DFT results

Within DFT-PBEsol, the (100) surface of CaIn [I4/mmm] (3.6 Å film) is found to have an E_vac − EF of 4.1 eV.
In the lab, TaS2 (P63/mmc) shows a work function of 5.6 eV. Within optB88-vdW, a 2D sheet of 2H-TaS2 [P63/mmc, #194] (5 ML) is found to have an E_vac − EF of 6.2 eV.
The (001) surface of cubic ThSb [Fm-3m, #225] (15.7-Å-thick slab) was studied in r2SCAN+rVV10, where its E_vac − EF equals 3.5 eV.
The (110) surface of tetragonal NbP [I41md, #109] (3.5-Å-thick slab) was studied in DFT (LDA), where its E_vac − EF equals 4.6 eV.
Within DFT-r2SCAN, the (010) surface of cementite-type Pd3P (11.1-Å-thick slab) is found to have an E_vac − EF of 4.4 eV.
The (11-20) surface of hexagonal ordered CrAs0.5Sb0.5 [P-6m2, #187] (5.7-Å-thick slab) was studied in BLYP, where its E_vac − EF equals 4.1 eV.
Within MS2, the (100) surface of LaTe2 [Pma2] (11.3 Å film) is found to have an E_vac − EF of 4.9 eV.
A 2D sheet of monoclinic YCI [C2/m, #12] (2 ML) was studied in PBE+D3(BJ), where its E_vac − EF equals 4.4 eV.
Within DFT-PBEsol, a (111) film of Cu (about 8 Å thick) is found to have an E_vac − EF of 4.9 eV.
The (111) surface of PdRu3 [Pm-3m] (8.7 Å film) was studied in r2SCAN+rVV10, where its E_vac − EF equals 5.1 eV.
The (010) surface of monoclinic Co3Pt2PdO6 [C2/m, #12] (8.4-Å-thick slab) was studied in DFT-PBEsol, where its E_vac − EF equals 4.6 eV.
Within DFT-PBE, a 2D sheet of trigonal ZrSeTe [P3m1, #156] (2 ML) (remark: doubtful) is found to have an E_vac − EF of 4.9 eV.